NiAs-type barium oxide (space group P6₃/mmc, #194), +2% (101̄0) biaxial strain, out-of-plane dimension fixed
functional: rigid-ion Morse (force field)
remark: without LO-TO splitting
top optical phonon: 439 cm-1
measured: unstrained BaO (Fm-3m): highest zone-centre phonon 146 cm⁻¹ (infrared TO mode)

Pt₅Ge (space group P1̄, #2)
functional: PET-OMAD-S (machine-learned potential)
volume: 15.0 Å³/atom